In the lab, unstrained SiO2 (P42/mnm) shows an optical gap of 8.75 eV (single crystal, 290 K, optical absorption threshold). When alpha-cristobalite SiO2 (P41212) (+3% biaxial strain in the (110) plane) is calculated with optB86b-vdW, the theoretical Eg^dir is 5.584 eV.

When Au3 Cl1 Cs1 Sb1 (P3m1) is calculated with GGA-PBE, the theoretical Eg^dir is 0.891 eV.

When Hf1 O6 Zr2 (P-3m1) is calculated with GGA-PBE, the theoretical Eg^dir is 3.684 eV.

We ran GW (G0W0@LDA) on Ge1 O4 Zr1 (P-4m2) and found that its theoretical Eg^dir is 2.546 eV.

Experiment gives Mg1 O3 Zn2 (alloy, P63mc) a band gap of 3.99 eV (film, optical transmission). When Mg1 O3 Zn2 (P63mc) is calculated with HSE06@PBE, the theoretical Eg^dir is 3.076 eV.

Measurements on Ga2O3 (R-3c) find a smallest direct gap of 5.3 eV (α (corundum)). When α-Ga2O3 is calculated with HSE06@PBE, the theoretical Eg^dir is 4.148 eV.

When In1 N3 Sc2 (Immm) (at 6 GPa) is calculated with HSEsol, the theoretical Eg^dir is 2.816 eV.

When Ni3 Rb2 S4 (Fmmm) (-1.5% uniaxial strain along [010]) is calculated with HSE, the theoretical Eg^dir is 2.635 eV.

When ordered Mg0.75Zn0.25O (Pmmm) is calculated with GW (G0W0@PBE), the theoretical Eg^dir is 5.387 eV.

We ran HSE on ordered Sc0.5In0.5N (P3m1) and found that its theoretical Eg^dir is 2.632 eV.

When ordered Ga0.5Al0.5Sb (R3m) is calculated with HSE06@PBE, the theoretical Eg^dir is 0.635 eV.

When unstrained TiO2 (anatase, I41/amd) is measured, the smallest direct gap is 3.98 eV (experiment quoted from earlier work). When baddeleyite TiO2 (+2% biaxial strain in the (100) plane) is calculated with WC, the theoretical Eg^dir is 2.336 eV.

When Ga1 In1 N4 Sc2 (P3m1) is calculated with GGA-PBE, the theoretical Eg^dir is 1.542 eV.

When Ga1 O3 Sc1 (R32) (-1.2% biaxial strain in the (0001) plane) is calculated with LDA, the theoretical Eg^dir is 3.841 eV.

We ran GGA-PBE on sinoite (Si2N2O) (+3% biaxial strain in the (010) plane) and found that its theoretical Eg^dir is 4.369 eV.

In the lab, MnTe (P63/mmc) shows a smallest direct gap of 1.3 eV (NiAs type, approximate). When α-MnTe (P63/mmc) is calculated with RPBE, the theoretical Eg^dir is 0.579 eV.